AlMnPtSn (F-43m, no. 216)
functional: PET-OMat-S (machine-learned potential)
lowest optical phonon at the zone centre (negative if imaginary): 79.08 cm⁻¹

ordered Ge0.2Si0.8C (Imm2, no. 44)
functional: PET-MAD-S 1.6 (machine-learned potential)
lowest optical phonon at the zone centre (negative if imaginary): 189.6 cm⁻¹

Ni3Si (trinickel silicide) (Pm-3m, no. 221)
functional: GGA-PBE
lowest optical phonon at the zone centre (negative if imaginary): 195.9 cm⁻¹

CaB2CrO6 (R-3)
functional: PET-OMat-S (machine-learned potential)
lowest optical phonon at the zone centre (negative if imaginary): 179.2 cm⁻¹

Sb2SeTe2, 2D form, +2.4% biaxial strain in its plane
functional: r²SCAN
lowest optical phonon at the zone centre (negative if imaginary): 40.42 cm⁻¹

PbFCl-type BrFSr, -1% uniaxial strain along [110]
functional: GGA-PBE
lowest optical phonon at the zone centre (negative if imaginary): 82.70 cm⁻¹
mean electronic relative permittivity: 3.167
long-wavelength refractive index (mean over directions): 1.780
experiment: unstrained BrFSr (P4/nmm): refractive index = 1.711 (powder, at 589 nm, along c, grain immersion in white light)

Li2CuAs (Fm-3m)
functional: vdW-DF-cx
lowest optical phonon at the zone centre (negative if imaginary): 54.59 cm⁻¹

SSb2SeTe, 2D form, +4.5% biaxial strain in its plane
functional: MACE-MPA-0 (machine-learned potential)
lowest optical phonon at the zone centre (negative if imaginary): -38.99 cm⁻¹

ordered PbS0.5Se0.5 (P4/mmm, no. 123), +3% uniaxial strain along [001]
functional: BLYP
lowest optical phonon at the zone centre (negative if imaginary): -83.91 cm⁻¹

AgGa2Zr6 (P-62m, no. 189)
functional: SevenNet-0 (machine-learned potential)
lowest optical phonon at the zone centre (negative if imaginary): 53.09 cm⁻¹

O6SnSr2Ti (Fm-3m, no. 225)
functional: GGA-PBEsol
lowest optical phonon at the zone centre (negative if imaginary): -138.4 cm⁻¹
mean electronic relative permittivity: 4.932
long-wavelength refractive index (mean over directions): 2.221
birefringence (extraordinary less ordinary index): 0.000

NiSi2 (nickel disilicide) (Fm-3m, no. 225)
functional: DFT-LDA
lowest optical phonon at the zone centre (negative if imaginary): 312.2 cm⁻¹